Computed values

compound  symmetry  case  experiment  theory  calculated energy band gap [eV]
h-zirconium ruthenium phosphide(10-10) surface  P-62m, hexagonal  16.7 Å thick film  bulk ZrRuP (hexagonal ZrRuSi type (ordered Fe2P), P-62m): band gap 0 eV (a metal, no gap)  DFT (PBEsol)  0.00
zinc-blende gallium antimonide  -  -  band gap 0.8 eV (80 K, optical absorption edge)  PBE0  1.50
Cd4SSeTe2  Pmm2, orthorhombic  -  -  HSE03  1.20
rhombohedral bismuth telluride  -  2D sheet, 2-layer  Bi2Te3 (R-3m): band gap 0.1 eV (film, 2 layers, Scanning tunnelling spectroscopy)  DFT-LDA  0.56
δ-gallium selenide  -  -  GaSe (P63mc): band gap 3.0 eV (film, 2 layers, 77 K, scanning tunnelling spectroscopy)  r2SCAN+D3(BJ)-ATM  1.49
MgCdIn4O8  F-43m, cubic  -  -  HSE06@PBE  2.72
WMoO6  Pm  sheet, 2 layers  -  HSE06@PBE  2.23
rhombohedral aluminum carbide  -  -  band gap 2.3 eV (single crystal, optical absorption)  DFT (PBEsol)  1.20